Computed values

## wurtzite indium arsenide [P63mc], +1% strain applied along the [1-100] axis
PBE results
cell volume per atom: 29.8 Å3/atom
measured: unstrained InAs (F-43m): volume = 27.79 Å³/atom (diffraction)

## CoFeSb2O8 [Imm2]
PBE+U results
unit-cell parameter a: 6.583 angstrom
length of lattice vector b: 6.605 angstrom
c lattice constant: 6.239 angstrom